Crystal & Space group & Case & measured & Theory & Remark & Result \\
\hline
Heusler ScCo$_{2}$Sn & - & ε$_{biax}$ = +1.5% in the (001) plane & unstrained ScCo2Sn (Fm-3m): ordered moment = 0.55 μB (for Co, magnetization at 5 K) & HSE06 & - & D(E) averaged from about 0.2 eV below to about 0.2 eV above E$_{F}$ 0.460 states/eV per atom; spin polarization near E$_{F}$ -55.35 %; maximum local spin moment 1.827 Bohr magnetons \\
MgY$_{2}$F$_{8}$ & C2/m, No. 12 & - & - & r2SCAN & - & V/N 12.9 Å3/atom \\
wurtzite BeSe & P6$_{3}$mc, No. 186 & - & BeSe (zincblende, F-43m): smallest direct gap = 5.5 eV (direct gap at zone centre) & DD-r2SCANH & - & calculated min. direct gap 5.557 eV \\
ordered Ba$_{0.75}$Ca$_{0.25}$Se & P4/mmm, No. 123 & - & - & PBEsol & - & elastic modulus C$_{13}$ 14.51 GPa; elastic modulus C$_{33}$ 97.53 GPa; elastic modulus C$_{44}$ 16.60 GPa; isotropic Poisson ratio (VRH) 0.259; longitudinal acoustic velocity (polycrystalline average) 3.912 km/s; S-wave velocity of the polycrystalline material 2.230 km/s \\
Rb$_{2}$InBr$_{5}$ & P4/mmm, No. 123 & - & - & SOGGA11 & doubtful & directionally averaged hole effective mass (harmonic mean) 2.482 m_e \\
K5AuSb2 & R-3m & - & - & TPSSh & - & calculated min. direct gap 1.666 eV \\
In$_{2}$GaPAs$_{2}$ & Imm2, No. 44 & - & - & PET-OMAD-S (machine-learned potential) & - & Hill-averaged shear modulus G$_{H}$ 28.97 GPa; E$_{VRH}$ 74.88 GPa; isotropic Poisson ratio (VRH) 0.292; estimated Vickers hardness (empirical correlation) 4.375 GPa; longitudinal acoustic velocity (polycrystalline average) 4.336 km/s; S-wave velocity of the polycrystalline material 2.349 km/s \\
Cs$_{3}$WO$_{3}$F$_{3}$ & R3, No. 146 & - & - & r2SCAN+D3(BJ) & - & E$_{form}$ -2.77 eV/atom \\
ordered CdSe$_{0.25}$Te$_{0.75}$ & Amm2, No. 38 & - & - & M06-HF & - & calculated band gap E$_{g}$ 6.17 eV \\
Ba$_{2}$Co$_{3}$IrAs$_{4}$ & C222, No. 21 & - & - & HSE06 & doubtful & V/N 21.1 Å3/atom \\
TiSn2O6 & P-31m & on the lattice of ZrSn2O6 & - & LDA+U & without LO-TO splitting & highest-frequency Γ mode without LO–TO splitting 629 cm⁻¹ \\
Ta$_{2}$VSi$_{2}$Ge & Cmmm, No. 65 & - & - & PBEsol & - & D(E) averaged from about 0.2 eV below to about 0.2 eV above E$_{F}$ 0.533 states/eV per atom; polarization-averaged intraband plasma energy 6.118 eV; mean ρ$_{0}$ × λ over crystal directions 8.782 10⁻¹⁶ Ω m² \\